DFT results

| Compound | Space group | Case | Functional | Remark | Result | expt. |
|---|---|---|---|---|---|---|
| PbCuO2 | P4/nmm | +1.6% biaxial strain in the (001) plane | rev-vdW-DF2 | - | lattice strain perpendicular to the (001) planes -1.379 % | - |
| L12 Pt3Sn | - | - | revPBE | - | formation energy from the elements -0.37 eV atom⁻¹ | formation enthalpy -200 kJ/mol (give or take 0.022, at 298 K, by direct calorimetry) |
| AgInSeS | I2_12_12_1, No. 24 | -1% biaxial strain in the (010) plane | HSE06@PBE | - | theoretical E_gap 1.05 eV | - |
| LiCuPbN2 | P-4m2, No. 115 | at 8 GPa | LDA | - | volume per atom 11.8 Å³/atom | - |
| cotunnite-type calcium hydride | - | -0.8% biaxial strain in the (010) plane | HSE06@PBE | - | theoretical E_gap 4.16 eV | - |
| GaSc3O6 | R-3, No. 148 | - | GGA-PBEsol | - | theoretical lowest direct band-gap energy E_dir 4.304 eV | - |
| Mg3CdF8 | Cmmm, No. 65 | +3% uniaxial strain along [100] | GGA-PBEsol | - | maximum first-shell bond length around magnesium 2.051 Å; ⟨ε⊥⟩ -0.568 % | - |
| MoO2 (molybdenum dioxide) | - | 2D form | GGA-PBE | - | conduction band minimum below the vacuum level 5.77 eV | - |
| hexagonal WO3 | P6/mmm | - | GGA-PBE | - | average electron effective mass 0.26 m₀ | WO3 (P21/c): electron mass 0.9 m_e (298 K, approximate value) |
| Cd6Hg2MgZnTe10 | Pm, No. 6 | +2% biaxial strain in the (001) plane | PBE0@PBE | - | theoretical E_gap 1.46 eV | - |
| NbWAl6 | P4/mmm | at 16 GPa | GGA-PBEsol | without LO-TO splitting | highest optical phonon frequency at Γ 430 cm⁻¹ | - |
| Ni2CuSn | P-6m2 | - | GGA-PBEsol | - | electronic density of states near the Fermi level (within about 0.2 eV) 0.558 states/eV per atom | - |
| V2PtNiSi4 | Pm, No. 6 | - | LDA | - | formation energy from the elements -0.41 eV atom⁻¹ | - |
| GeHfCSn | P3m1 | - | r²SCAN | - | electronic density of states near the Fermi level (within about 0.2 eV) 0.469 states/eV per atom | - |
| Zr3Ti3In2C2 | P-4m2, No. 115 | - | r²SCAN | - | electronic density of states near the Fermi level (within about 0.2 eV) 0.602 states/eV per atom | - |
| tetragonal BaO2 | I4/mmm | -1.6% biaxial strain in the (100) plane | GGA-PBE | - | volume per atom 17.3 Å³/atom | unstrained BaO2 (I4/mmm): volume 16.33 Å³/atom (diffraction) |
| InGaAsSb | Pmm2 | +3% biaxial strain in the (001) plane | GGA-PBEsol | - | minimum optical phonon frequency ω_min at the Γ point (imaginary modes negative) 48.39 cm⁻¹ | - |
| GaAl2 | P-3m1 | - | LDA | - | electronic density of states near the Fermi level (within about 0.2 eV) 0.376 states/eV per atom; average Fermi velocity 13.60 10⁵ m/s | - |
| B2 TiRu | Pm-3m | - | GGA-PBE | - | volume per atom 14.6 Å³/atom | volume 14.47 Å³/atom (diffraction) |
| CdO (cadmium(II) oxide) | - | 2D form | GGA-PBEsol | - | average nearest-neighbor distance ⟨dNN⟩ 2.255 Å; separation of the outermost nuclei along the surface normal 2.436 Å; cell parameter a 3.189 Å; ⟨dNN⟩ (Cd site, 3-fold coordination) 2.255 Å | - |
| Li4Ag2ZnGe | R3m, No. 160 | +1.5% uniaxial strain along [0001] | GGA-PBEsol | - | volume per atom 14.9 Å³/atom | - |
| RuIr3O8 | C2/m | - | TPSS | - | theoretical E_gap 0.00 eV | - |
| GeTe | - | sheet | HSE | - | theoretical lowest direct band-gap energy E_dir 1.160 eV | - |
| cubic perovskite barium titanium oxide | - | - | HSEsol | - | theoretical E_gap 3.18 eV | band gap 3.41 eV (thermal gap from high-temperature equilibrium conductivity (above 600 C), conductivity minimum vs PO2) |
| Ni8CO | P4/mmm, No. 123 | spins alternating (100) planes | GGA-PBEsol | - | electronic density of states near the Fermi level (within about 0.2 eV) 1.341 states/eV per atom; spin polarisation near the Fermi level -41.39 %; maximum local spin moment 0.643 Bohr magnetons; E − E(FM start) 0.00 meV per Ni atom | - |
| Ga7P6As | Cm, No. 8 | - | GFN1-xTB (tight binding) | - | minimum optical phonon frequency ω_min at the Γ point (imaginary modes negative) 63.24 cm⁻¹ | - |
| Zn2NiO3 | P-3m1, No. 164 | -3% biaxial strain in the (0001) plane | GGA-PBE | - | volume per atom 9.6 Å³/atom | - |
| Ba2Si3Ge | C222, No. 21 | - | GGA-PBEsol | - | electronic density of states near the Fermi level (within about 0.4 eV) 0.334 states/eV per atom; energy relative to the ordered Imm2 structure -1.863 meV/atom | - |
| vacancy-ordered double perovskite rubidium hexachlorostannate | - | +1.5% uniaxial strain along [110] | HSE | - | theoretical E_gap 3.84 eV | unstrained Rb2SnCl6 (Fm-3m): optical gap 4.42 eV (powder, diffuse reflectance) |
| PbHgSeTe | P3m1 | - | MACE-MPA-0 (machine-learned potential) | - | volume per atom 38.9 Å³/atom | - |
| cubic perovskite rubidium lead triiodide | - | - | GGA-PBE | - | compression modulus 15 GPa | - |
| CrTaNbC3 | I4mm, No. 107 | - | LDA | - | volume per atom 10.1 Å³/atom | - |